DFT results

With DFT (LDA), we obtain for Si5C3Ge2 (space group R3m) (+0.5% biaxial strain in the (0001) plane) a DOS near E_F (about ±0.2 eV) of 0.224 states/eV per atom.
Calculations on Zn2IrLi (space group Fm-3m) with DFT-PBE yield a DOS near E_F (about ±0.2 eV) of 0.286 states/eV per atom and a ⟨v_F⟩ of 8.798 10⁵ m/s.
With PW91, we obtain for Cu4PtPdCo2 (space group P4mm) (+1.5% isotropic strain within the (001) plane) a DOS near E_F (about ±0.2 eV) of 0.761 states/eV per atom, a spin polarization P close to the Fermi level of -52.42 % and a largest local spin magnetic moment μ_spin of 1.828 μ_B.
With DFT-r2SCAN, we obtain for a two-dimensional structure of ReSSe (fixed WSSe cell) a DOS near E_F (about ±0.2 eV) of 0.718 states/eV per atom, a spin polarization P close to the Fermi level of 84.53 % and a largest local spin magnetic moment μ_spin of 0.641 μ_B.
Calculations on Sn2Ag (space group I4/mmm) with DFT-PBEsol yield a DOS near E_F (about ±0.2 eV) of 0.389 states/eV per atom and a ⟨v_F⟩ of 9.800 10⁵ m/s.
With revTPSS, we obtain for VNbCN (space group P4/mmm) (+2.4% biaxial strain in the (001) plane) a DOS near E_F (about ±0.2 eV) of 0.608 states/eV per atom and a ⟨v_F⟩ of 5.047 10⁵ m/s.
With DFT-r2SCAN, we obtain for TaBaO3 (space group Pm-3m) (-1% isotropic strain within the (111) plane) a DOS near E_F (about ±0.2 eV) of 0.229 states/eV per atom, a strain energy E_s of 2.911 meV/atom and an average in-plane stress (tensile positive) of -3.187 GPa.
Calculations on MoWO2S2 (space group P-6m2) (+1% isotropic strain within the (0001) plane) with DFT-PBE yield a DOS near E_F (about ±0.2 eV) of 0.126 states/eV per atom.
Calculations on RuBr3 (space group P63/mcm) (-2.4% biaxial strain in the (0001) plane) with DFT (LDA) yield a DOS near E_F (about ±0.2 eV) of 0.646 states/eV per atom, a strain energy E_s of 5.827 meV/atom and an average in-plane stress (tensile positive) of -1.855 GPa.
Calculations on Fe4SeTe3 (space group P4mm) (-3% strain applied along the [100] axis) with PBE+D3(BJ) yield a DOS near E_F (about ±0.2 eV) of 0.654 states/eV per atom, a spin polarization P close to the Fermi level of 18.54 %, a largest local spin magnetic moment μ_spin of 2.056 μ_B, a strain energy E_s of 3.155 meV/atom and a uniaxial normal stress (compression negative) of -1.666 GPa.
Calculations on WVSSe3 (space group P3m1) with DFT-r2SCAN yield a DOS near E_F (about ±0.2 eV) of 0.078 states/eV per atom, a spin polarization P close to the Fermi level of -50.27 % and a largest local spin magnetic moment μ_spin of 1.067 μ_B.
Calculations on LaFe2P2 (space group I4/mmm) with DFT-PBE yield a DOS near E_F (about ±0.2 eV) of 0.667 states/eV per atom.
Calculations on LaNiBN (space group P4/nmm) (+2.4% biaxial strain in the (110) plane) with DFT-r2SCAN yield a DOS near E_F (about ±0.2 eV) of 0.451 states/eV per atom, a strain energy E_s of 12.93 meV/atom and an average in-plane stress (tensile positive) of 6.413 GPa.
With WC, we obtain for Sr2BiNbO6 (space group P4/mmm) a DOS near E_F (about ±0.2 eV) of 0.133 states/eV per atom.
With PW91, we obtain for Nb2ZrCN2 (space group I4/mmm) a DOS near E_F (about ±0.2 eV) of 0.404 states/eV per atom.
With MS2, we obtain for SnGaMn6 (space group P-6m2) (antiferromagnetic order between adjacent (0001) planes) a DOS near E_F (about ±0.2 eV) of 0.660 states/eV per atom, a spin polarization P close to the Fermi level of -13.20 % and a largest local spin magnetic moment μ_spin of 2.050 μ_B.
With DFT-PBE, we obtain for MgZr (space group P4/mmm) (fixed PdMg cell) a DOS near E_F (about ±0.2 eV) of 0.556 states/eV per atom and a ⟨v_F⟩ of 4.164 10⁵ m/s.
Calculations on FeTiLa2O6 (space group P4/mmm) with optB88-vdW yield a DOS near E_F (about ±0.2 eV) of 0.324 states/eV per atom, a spin polarization P close to the Fermi level of -41.88 % and a largest local spin magnetic moment μ_spin of 2.888 μ_B.
Calculations on V3Ta2CN4 (space group P3m1) (+2.4% isotropic strain within the (10-10) plane) with DFT-r2SCAN yield a DOS near E_F (about ±0.2 eV) of 0.373 states/eV per atom, a strain energy E_s of 25.80 meV/atom and an average in-plane stress (tensile positive) of 17.28 GPa.
With DFT-PBE, we obtain for Sn2In3Ag3 (space group Pmm2) (under 4 GPa pressure) a DOS near E_F (about ±0.2 eV) of 0.355 states/eV per atom.
Calculations on MoHfCN (space group R3m) with PW91 yield a DOS near E_F (about ±0.2 eV) of 0.513 states/eV per atom.
With LAK, we obtain for NbWO4 (space group Cmmm) (under 4 GPa pressure) a DOS near E_F (about ±0.2 eV) of 0.476 states/eV per atom.
With DFT-PBE, we obtain for PdCo4Fe5 (space group P4/mmm) (-2% isotropic strain within the (001) plane) (remark: doubtful: the k-mesh, or the interpolation on it, may be too coarse) a DOS near E_F (about ±0.2 eV) of 0.724 states/eV per atom and a spin polarization P close to the Fermi level of -56.02 %.
Calculations on L12-ordered PtFe3 (+1.2% isotropic strain within the (001) plane) with DFT-PBEsol yield a DOS near E_F (about ±0.2 eV) of 1.142 states/eV per atom, a ⟨v_F⟩ of 3.140 10⁵ m/s, a spin polarization P close to the Fermi level of -45.08 %, a largest local spin magnetic moment μ_spin of 2.623 μ_B, a strain energy E_s of 1.259 meV/atom and an average in-plane stress (tensile positive) of 1.096 GPa. In experiments on unstrained PtFe3 (Pm-3m), the ordered moment is 2.7 μB (for Fe).
Calculations on Co2LaCeSi2 (space group P4mm) (+1% isotropic strain within the (001) plane) with DFT-r2SCAN (remark: doubtful) yield a DOS near E_F (about ±0.2 eV) of 0.684 states/eV per atom, a spin polarization P close to the Fermi level of -22.28 % and a largest local spin magnetic moment μ_spin of 0.867 μ_B.
Calculations on NiCo5Ta2Ti2 (space group P4/mmm) with WC yield a DOS near E_F (about ±0.2 eV) of 1.083 states/eV per atom, a spin polarization P close to the Fermi level of 4.22 % and a largest local spin magnetic moment μ_spin of 0.968 μ_B.
With DFT-PBE, we obtain for SnZrTe (space group P4/nmm) (remark: doubtful) a DOS near E_F (about ±0.2 eV) of 0.218 states/eV per atom.
With PBE+SOC, we obtain for AgTlSe (space group P4/mmm) (under 15 GPa pressure) a DOS near E_F (about ±0.2 eV) of 0.354 states/eV per atom.
With r²SCAN+rVV10, we obtain for NiGeSe2 (space group P4mm) (fixed PbGeSe2 cell) a DOS near E_F (about ±0.2 eV) of 0.679 states/eV per atom, a ⟨v_F⟩ of 2.743 10⁵ m/s, a spin polarization P close to the Fermi level of -54.18 % and a largest local spin magnetic moment μ_spin of 1.062 μ_B.
Calculations on NbC (space group P3m1) with DFT-PBEsol yield a DOS near E_F (about ±0.2 eV) of 0.767 states/eV per atom.
With DFT-PBEsol, we obtain for Zn2K (space group Fd-3m) (remark: doubtful) a DOS near E_F (about ±0.2 eV) of 0.527 states/eV per atom.
Calculations on GaZnAg4La2 (space group R-3m) with DFT-r2SCAN yield a DOS near E_F (about ±0.2 eV) of 0.491 states/eV per atom.